compound; space group; system; method; remark; result; lab value
Zr-Pd compound ZrPd3; Pm-3m; fixed TiPd3 cell; r2SCAN; -; "electronic density of states near the Fermi level (within about 0.2 eV) 0.300 states/eV per atom; ⟨vF⟩ 3.127 10⁵ m/s; isotropically averaged Drude plasma energy 2.808 eV; direction-averaged ρλ 37.52 10⁻¹⁶ Ω m²"; -
CaPdO3 (calcium palladium oxide); C2/m; -; HSE06; -; calculated direct band gap 3.323 eV; -
Cd3Hg3S4Se2; P3m1; -; r2SCAN; without LO-TO splitting; highest Γ-point phonon frequency 284 cm^-1; -
tin (Sn); Cmcm; -; PBEsol; -; mean atomic volume 37.7 Å^3/atom; Sn (I41/amd): volume 27.06 Å³/atom (298 K, diffraction)
AlB4N5; I-4; at 2 GPa; DD-RSH-CAM; -; calculated electronic band gap 6.14 eV; -
Sn3S5Te; P3m1; -; rVV10; -; bulk modulus B0 34 GPa; -
Ag-Au-In compound AgAuIn4; P4/mmm; -; PBEsol; -; bulk modulus B0 61 GPa; -
Sc-Zr compound ScZr4; I4/m; -; PBEsol; -; "electronic density of states near the Fermi level (within about 0.2 eV) 1.436 states/eV per atom; VRH shear modulus G 33.77 GPa; Hill-averaged Young's modulus 89.74 GPa; elastic stiffness c11 125.8 GPa; elastic stiffness c12 60.74 GPa; elastic stiffness c13 75.62 GPa"; -